AlCu₂Rh in Pmm2 (biaxially strained by -3% in the (001) plane) was studied in HSE, where its electronic DOS in a window of about ±0.2 eV centered on the Fermi energy equals 0.295 states/eV per atom, its elastic strain energy equals 22.45 meV/atom and its average in-plane stress (σ_xx + σ_yy)/2 (tensile > 0) equals -9.187 GPa.
C₂InV₅ in Immm was studied in GGA-PBEsol, where its volume equals 11.8 Å3/atom.
ordered Zr₀.₅Ti₀.₅O₂ in P4̄2₁m (+2% axial strain in the [001] direction) was studied in rigid-ion Morse (force field), where its elastic strain energy equals 5.759 meV/atom and its longitudinal stress in uniaxial tension (+) or compression (−) equals 7.854 GPa.
HfMo₈ in I4/mmm was studied in PET-OMat-S (machine-learned potential), where its incompressibility equals 226 GPa.
Within GGA-PBEsol, Al₂Cu₃Mn in P4/mmm (fixed MnRu₃Al₂ cell) (remark: doubtful) is found to have a magnetocrystalline anisotropy energy (positive for an easy axis) of -0.002 meV/atom and a uniaxial magnetocrystalline anisotropy constant K_u (positive for easy axis) of -0.030 MJ/m³.
Within HSE, Sr2Ge3S8 in C2/m (remark: doubtful) is found to have a hole effective mass m_h* harmonically averaged over directions of 1.032 m_0.
NPbScTi in P3̄m1 (fixed ScTiSnN cell) was studied in HSE, where its calculated E_g equals 0.00 eV.
NbSi₆V₂ in C222 (fixed NbV₂Ge₆ cell) was studied in optB88-vdW, where its electronic DOS in a window of about ±0.2 eV centered on the Fermi energy equals 0.533 states/eV per atom.
Within TASK, Co₃FeSc₂ in R3̄m (biaxially strained by -0.8% in the (0001) plane) is found to have an electronic DOS in a window of about ±0.2 eV centered on the Fermi energy of 0.658 states/eV per atom, a spin polarisation in the vicinity of the Fermi level of -61.12 % and a maximum spin magnetic moment on a single atom of 2.619 μB.
Within DFT-LDA, AuHg₃Sr₄ in Pmm2 is found to have an electronic DOS in a window of about ±0.2 eV centered on the Fermi energy of 0.814 states/eV per atom.
Within DFT-LDA, BaPb6 in Cmcm is found to have a calculated E_g of 0.00 eV.
VMnPt4Al2 in P4mm was studied in PET-OMat-S (machine-learned potential), where its incompressibility equals 183 GPa.
Co₂Pd₈Pt in C2/m (fixed Co₂PtNi₈ cell) was studied in GGA-PBEsol, where its calculated E_g equals 0.00 eV.
Within PET-OMat-S (machine-learned potential), CoPtNiSi3 in Pmm2 (-0.5% biaxial strain in the (100) plane) (remark: doubtful: it relaxed to a cell whose proportions differ from the given one's by over 8%) is found to have an elastic strain energy of 0.073 meV/atom and an average in-plane stress (σ_xx + σ_yy)/2 (tensile > 0) of -0.111 GPa.
Within r2SCAN+D3(BJ), C₆H₈N₈O₈ in C2/m (at a pressure of 1.5 GPa) is found to have a calculated lowest direct band-gap energy E_dir of 1.367 eV.
AsGaIn₄Sb₄ in Cm was studied in MACE-MPA-0 (machine-learned potential), where its incompressibility equals 44 GPa.
half-Heusler LuNiSb in F-43m was studied in GGA-PBEsol, where its volume equals 19.7 Å3/atom. When it is measured, the volume is 20.04 Å³/atom (diffraction).
Within HSE, O₄Rb₃Re in Imm2 is found to have a calculated lowest direct band-gap energy E_dir of 3.211 eV and a median optical transition energy of 8.795 eV.
Au₃NbSe₃Te in R3m was studied in HSE, where its volume equals 28.9 Å3/atom.
Within GGA-PBEsol, BaIn₄Sb₂ in C2/m is found to have a unit cell dimension a of 11.95 Å, a b-axis length of 5.085 Å, a c of 8.893 Å, a ρ of 6.679 g cm⁻³, a mean NN distance of 2.984 Å and a conventional unit cell angle β of 129.4 degrees.
PbSnSe2 in Amm2 (+2% uniaxial strain along [010]) was studied in DFT-LDA, where its volume equals 26.4 Å3/atom.
Within PBEsol+SOC, CoRu₇ in Fm3̄m is found to have an electronic DOS in a window of about ±0.2 eV centered on the Fermi energy of 1.056 states/eV per atom.
Within mBEEF, Mn2S3 in R-3c is found to have a net magnetic moment μ of 0.00 Bohr magnetons per atom.
Cu₅NiRh₄ in P3m1 was studied in r²SCAN, where its heat of formation equals 0.07 eV per atom.
Within HSE, Ca₂MnS₃ in C2/m (at a pressure of 2 GPa) is found to have a net magnetic moment μ of 0.00 Bohr magnetons per atom.
infinite-layer NiO₂Y was studied in GGA-PBEsol, where its incompressibility equals 183 GPa.
Within GGA-PBEsol, BiCu₂LaO₂Se₂ in Cmm2 is found to have a median optical transition energy of 3.979 eV and a hole effective mass m_h* harmonically averaged over directions of 1.278 m_0.
Within vdW-DF-cx, N₂NbTi in P4/mmm (biaxially strained by +1.6% in the (001) plane) is found to have an electronic DOS in a window of about ±0.2 eV centered on the Fermi energy of 0.491 states/eV per atom, a mean carrier speed at the Fermi energy of 7.492 10⁵ m/s and an average in-plane stress (σ_xx + σ_yy)/2 (tensile > 0) of 11.00 GPa.
Within MACE-MPA-0+D3(BJ) (machine-learned potential), Ga2Al4P3As3 in Pm is found to have a volume of 21.4 Å3/atom.
Within DFT-LDA, Bi₂GaSbSe₆ in R3m (remark: doubtful: it includes the strain energy of another functional's geometry) is found to have a heat of formation of -0.30 eV per atom.
Within MACE-MPA-0+D3(BJ) (machine-learned potential), C₇H₈O₂Te in P1̄ (remark: doubtful: it relaxed to a cell whose proportions differ from the given one's by over 8%) is found to have a heat of formation of -0.23 eV per atom.
Within HSE, BSeV in R3̄m (fixed NbBSe cell) is found to have an electronic DOS in a window of about ±0.2 eV centered on the Fermi energy of 0.192 states/eV per atom.